compound & space group & system & theory & remark & result & experiment \\
\hline
KYCu10 & P6/mmm & - & WC & - & average DOS within approximately ±0.4 eV of the Fermi level 0.409 states/eV per atom & - \\
Al$_{2}$O$_{4}$Zn spinel & - & - & MACE-MPA-0 (machine-learned potential) & - & ΔE$_{f}$ -2.78 eV per atom & formation enthalpy = -2067 kJ/mol (cubic) \\
HfSnSiGeTe8 & - & sheet & PET-OMat-S (machine-learned potential) & - & ΔE$_{f}$ -0.25 eV per atom & - \\
hexagonal HfN$_{2}$Nb & P$\bar{6}$m2 & - & SCAN & - & ΔE$_{f}$ -1.54 eV per atom & - \\
rhombohedral AgCl$_{2}$Li & R$\bar{3}$m & +0.5% [0001] uniaxial strain & DFT (PBEsol) & - & minimum optical phonon frequency ω$_{min}$ at the Γ point (imaginary modes negative) 83.82 cm⁻¹ & - \\
hexagonal MnSb & - & AFM stacking of FM (0001) layers & DFT (PBE) & - & computed E$_{gap}$ 0.00 eV & - \\
trigonal Cd$_{2}$Hg$_{2}$S$_{3}$Se & P3m1 & +1% equibiaxial strain in (10$\bar{1}$0) & PET-OMat-S (machine-learned potential) & - & volume per atom 27.8 Å³/atom & - \\
hexagonal ReTe$_{4}$Ti & P$\bar{6}$m2 & under 4 GPa pressure & rev-vdW-DF2 & - & volume per atom 24.2 Å³/atom & - \\
rhombohedral AlGaInO$_{6}$Sc & R3 & - & vdW-DF & doubtful & reciprocal of the direction-averaged inverse hole effective mass 2.314 mₑ & - \\
tetragonal FeMnNi$_{2}$ & P4/mmm & - & PET-OMat-S (machine-learned potential) & - & volume per atom 11.6 Å³/atom & - \\
tetragonal CuNi$_{2}$Sn & P4/mmm & P4/mmm chemical order, 67% hetero-pairs & PET-OMat-S (machine-learned potential) & - & volume per atom 13.4 Å³/atom & CuNi2Sn (Fm-3m): volume = 13.05 Å³/atom (diffraction) \\
orthorhombic GeO$_{6}$Si$_{2}$ & C222 & under 6 GPa pressure & DFT (PBEsol) & - & CBM effective mass 0.55 mₑ & - \\
Pb2MoWO8 & I-4 & -1% uniaxial strain along [110] & DFT (PBEsol) & doubtful & CBM effective mass 1.10 mₑ & - \\
TaW2N3 & Amm2 & -1.5% biaxial strain in the (100) plane & DFT (PBEsol) & - & longest center-to-vertex distance in the Ta coordination polyhedron 2.199 Å; lattice strain Δd/d$_{0}$ of the (100) planes 0.907 % & - \\
cubic ordered Mg$_{0.75}$Zn$_{0.25}$Se & Pm$\bar{3}$m & - & DFT (PBEsol) & - & polycrystalline P-wave velocity 5.157 km/s; transverse elastic wave velocity in the polycrystal 3.016 km/s; Debye temperature from elastic constants 367.1 K & - \\
Hf2TiGeO8 & P2 & -1.5% uniaxial strain along [001] & DFT (r2SCAN) & doubtful & CBM effective mass 1.24 mₑ & - \\
monoclinic GeN$_{8}$Si$_{4}$Sn & Pm & +1.2% [100] uniaxial strain & GFN1-xTB (tight binding) & - & volume per atom 11.9 Å³/atom & - \\
orthorhombic Mo$_{2}$TaTi & Pmmm & - & DFT (PBEsol) & - & average DOS within approximately ±0.2 eV of the Fermi level 1.128 states/eV per atom; mean magnitude of the group velocity on the Fermi surface 4.767 10⁵ m/s & - \\
tetragonal CoSi$_{4}$W & P4/mmm & - & SevenNet-0 (machine-learned potential) & - & stiffness matrix element C11 165.9 GPa; stiffness matrix element C12 171.3 GPa; stiffness matrix element C13 181.5 GPa; stiffness matrix element C33 366.9 GPa; stiffness matrix element C44 93.65 GPa & - \\
trigonal BrC$_{2}$Y$_{3}$ & P$\bar{3}$m1 & +1.5% equibiaxial strain in (0001) & GW (G0W0@PBE) & - & computed E$_{g}$ (direct) 0.419 eV & - \\
trigonal Ga$_{3}$InS$_{2}$Se$_{2}$ & P3m1 & ε = +3% along [1$\bar{1}$00], all other strain components zero & PBE0@PBE & - & computed E$_{gap}$ 2.08 eV & - \\
trigonal Ca$_{3}$P$_{2}$ & P$\bar{3}$m1 & ε = +2% along [11$\bar{2}$0], all other strain components zero & DFT (PBEsol) & without LO-TO splitting & ω$_{max}$(Γ) 265 cm⁻¹ & - \\
HfZrC2 & R-3m & - & SevenNet-l3i5 (machine-learned potential) & - & volume per atom 12.9 Å³/atom & - \\
monoclinic La$_{2}$O$_{8}$SbTa & Cm & - & DFT (r2SCAN) & doubtful & reciprocal of the direction-averaged inverse hole effective mass 2.259 mₑ & - \\